Calculated properties

LDA gives trigonal Pb2BaS3 (space group P-3m1, No. 164) a formation energy from the elements of -1.13 eV/atom.
HSE06+D3(BJ) predicts that monoclinic BiAlSe (space group P21/m, No. 11) has a lowest ω_opt(Γ) (< 0 if imaginary) of 50.94 1/cm.
PBEsol gives hexagonal Ni2B (dinickel boride) (space group P63/mmc, No. 194) a lowest ω_opt(Γ) (< 0 if imaginary) of 83.82 1/cm.
r²SCAN+D3(BJ) gives hexagonal AgAlO2 (silver aluminium oxide) (space group P63/mmc, No. 194) (+1.5% biaxial strain in the (11-20) plane, other dimensions held) a static dielectric constant κ of 10.2.
rev-vdW-DF2 gives trigonal InAu2LaO4 (space group P-3m1, No. 164) a cell volume per atom of 17.4 Å^3/atom.
optPBE-vdW predicts that Mg3BeS4 (space group R-3m) has a lowest ω_opt(Γ) (< 0 if imaginary) of -226.6 1/cm.
HISS gives CuPdAg4 (space group C2/m) (remark: without LO-TO splitting) a highest optical phonon frequency at Γ of 187 1/cm.
PBEsol gives tetragonal AlGa2P2As (space group I-4m2, No. 119) a calculated E_g (direct) of 1.348 eV.
TASK predicts that Li2TeBr6 (space group R-3) has a calculated band-gap energy of 3.33 eV.
PBEsol gives cubic PdSiTe (space group F-43m, No. 216) a cell volume per atom of 20.6 Å^3/atom.
PBEsol predicts that tetragonal GaNi2CaSi (space group I4mm, No. 107) has a mean density of states in a window of roughly ±0.2 eV centred on E_F of 0.627 states/eV per atom, a Voigt–Reuss–Hill shear modulus of 40.96 GPa, a VRH Young's modulus of 108.0 GPa, an elastic constant C11 of 158.2 GPa, an elastic constant C12 of 43.48 GPa and an elastic constant C13 of 86.38 GPa.
PBEsol predicts that trigonal Al3PAsSb (space group P3m1, No. 156) (remark: doubtful: the gap is so narrow that the bands may be inverted) has an effective mass of electrons of 0.35 mₑ.
PBEsol gives AgAuAl2S4 (space group I-4) (remark: doubtful) a direction-averaged optical dielectric constant of 7.029 and a directionally averaged long-wavelength refractive index of 2.651.
In the lab, unstrained Li2O (Fm-3m) shows a volume of 8.26 Å³/atom (diffraction). PBEsol predicts that anticotunnite dilithium oxide (+0.5% uniaxial strain along [010]) has a cell volume per atom of 7.6 Å^3/atom.
As measured, Nb2O5 (H, P2/m) has a highest zone-centre phonon of 995 cm⁻¹ (298 K). PBEsol predicts that orthorhombic Nb2O5 (diniobium pentoxide) (space group Pmmn, No. 59) (remark: without LO-TO splitting) has a highest optical phonon frequency at Γ of 964 1/cm.
LDA predicts that orthorhombic Zn3Cd2S2Se3 (space group Imm2, No. 44) (-2.25% uniaxial strain along [010]) has an E_strain of 2.630 meV/atom and a uniaxial tensile stress (negative in compression) of -1.667 GPa.